First-principles data

[PET-MAD-S 1.6+D3(BJ) (machine-learned potential)] BiSbSe3, nanosheet, both in-plane lattice constants changed by +2.4% (remark: without LO-TO splitting): highest Γ-point phonon frequency = 195 cm⁻¹
[PET-OMat-S (machine-learned potential)] RuCo3NiSi10 [Cm, no. 8] (remark: without LO-TO splitting): highest Γ-point phonon frequency = 403 cm⁻¹
[SevenNet-0+D3(BJ) (machine-learned potential)] WSeTe [P-3m1, no. 164], +1% (0001) biaxial strain (remark: without LO-TO splitting): highest Γ-point phonon frequency = 238 cm⁻¹
[PBEsol] Sc2Zr2O7 [Fd-3m] (remark: without LO-TO splitting): highest Γ-point phonon frequency = 787 cm⁻¹
[PBE] tetragonal PbTiO3 [P4mm] (remark: without LO-TO splitting): highest Γ-point phonon frequency = 750 cm⁻¹; vs experiment: highest zone-centre phonon 794 cm⁻¹ (tetragonal, single crystal, A1(LO3) mode, Raman)
[r2SCAN+D3(BJ)] corundum-type Rh2O3, +2% (0001) biaxial strain (remark: without LO-TO splitting): highest Γ-point phonon frequency = 616 cm⁻¹
[GFN1-xTB (tight binding)] GaP [F-43m, no. 216], lattice parameters set to InP values (remark: without LO-TO splitting): highest Γ-point phonon frequency = 224 cm⁻¹; vs experiment: unstrained GaP (zincblende, F-43m): highest zone-centre phonon 365 cm⁻¹ (quoted experimental phonon frequency)
[LDA] SnC3O8 [C2/m] (remark: without LO-TO splitting): highest Γ-point phonon frequency = 1096 cm⁻¹